Simulation summary

AsGa$_{4}$In$_{3}$P$_{6}$ [R3m]; MACE-MPA-0 (machine-learned potential); V/N: 23.8 A^3/atom
AgF$_{4}$Ni [Cmmm]; r2SCAN meta-GGA; lowest zone-center optical phonon frequency (negative if imaginary): 19.27 cm⁻¹
ordered In$_{0.5}$Ga$_{0.5}$Bi [Pmm2]; OFR2; density of states within about 0.2 eV of the Fermi energy: 0.447 states/eV per atom; average electron speed at the Fermi level: 9.508 10⁵ m/s
Au$_{3}$Ca$_{2}$Ga$_{4}$Ni [P$\bar{4}$m2], (100) plane strained biaxially by +1.2%; DFT (PBEsol) (remark: doubtful); ΔE vs. the undeformed cell: 2.042 meV atom⁻¹
C$_{23}$H$_{6}$F$_{10}$O$_{2}$S$_{2}$ [P$\bar{1}$], under 2 GPa; DFT-LDA; CBM effective mass: 4.95 m_e
Cd3MgS2Se2 [Cmmm], +1% uniaxial strain along [010]; r2SCAN meta-GGA; ΔE vs. the undeformed cell: 0.568 meV atom⁻¹; uniaxial tensile stress (negative in compression): 0.975 GPa
Ag$_{2}$GeO$_{4}$Pb [I222], under 12 GPa; vdW-DF-C09; hole eff. mass (directional harmonic avg.): 0.784 m_e
Cl$_{6}$CrCs$_{2}$Pb [Fm$\bar{3}$m], magnetic moments reversed on every other (001) plane; DFT (PBEsol); V/N: 29.1 A^3/atom
CaYCo2Ga [Imm2]; r2SCAN meta-GGA; density of states within about 0.2 eV of the Fermi energy: 0.752 states/eV per atom; G$_{Hill}$: 34.77 GPa; E$_{VRH}$: 91.87 GPa; ν$_{H}$: 0.321; isotropic aggregate V$_{P}$: 4.794 km/s; polycrystalline shear wave velocity: 2.461 km/s
Ca$_{2}$Ni$_{3}$Pt [R$\bar{3}$m]; HSE06 hybrid DFT (remark: without LO-TO splitting); maximum zone-center phonon frequency (no LO-TO splitting): 238 cm⁻¹
S$_{4}$Se$_{2}$Sn$_{2}$Zr [Cm]; HSE06+D3; calculated band gap: 1.21 eV
Sr2CaMgCl8 [Cmmm]; DFT (PBEsol); hole eff. mass (directional harmonic avg.): 2.408 m_e
Ag2Sn5 [C2/m]; DFT (PBEsol); V/N: 23.5 A^3/atom
ZrCo2P2 [I4/mmm]; DFT (PBEsol); formation energy per atom: -1.05 eV/atom
BiPO4 [I41/a]; r2SCAN meta-GGA; V/N: 11.7 A^3/atom; vs measured: BiPO4 (P21/m): volume 13.44 Å³/atom (diffraction)
Au [Fm$\bar{3}$m], (111) plane strained biaxially by +1.5%; r2SCAN meta-GGA (remark: doubtful); ΔE vs. the undeformed cell: 0.727 meV atom⁻¹
CaFeO$_{6}$Sb$_{2}$ [R3]; DFT (PBEsol); V/N: 13.2 A^3/atom
cubic Na$_{3}$SbSe$_{4}$ [I$\bar{4}$3m], under 1.5 GPa; GW (G₀W₀@PBE); calculated E$_{g}$^dir: 1.906 eV
Ru$_{4}$Sc$_{3}$V [R$\bar{3}$m], (0001) plane strained biaxially by +1.5%; DFT (PBEsol); calculated band gap: 0.00 eV
AuInSr$_{2}$ [Amm2]; r2SCAN meta-GGA; ρ: 6.178 g/cm^3; average distance from each atom to its closest neighbor: 3.124 Å; cell length a: 4.880 Å; lattice parameter b: 4.500 Å; lattice constant c: 11.92 Å; avg. NN distance at the In site (2 neighbors): 2.894 Å
C2HCl5 [P21/c]; HSE06+D3; V/N: 22.3 A^3/atom
Bi2Te3 [P-3m1], -1% biaxial strain in the (0001) plane; GLLB-SC; hole eff. mass (directional harmonic avg.): 0.506 m_e; vs measured: unstrained Bi2Te3 (R-3m): hole mass 0.21 m_e (300 K)
Ti5Ta4Pt [P4/mmm]; r2SCAN meta-GGA; calculated band gap: 0.00 eV
CrFe$_{3}$S$_{6}$ [R$\bar{3}$]; HSE06 hybrid DFT; calculated band gap: 0.00 eV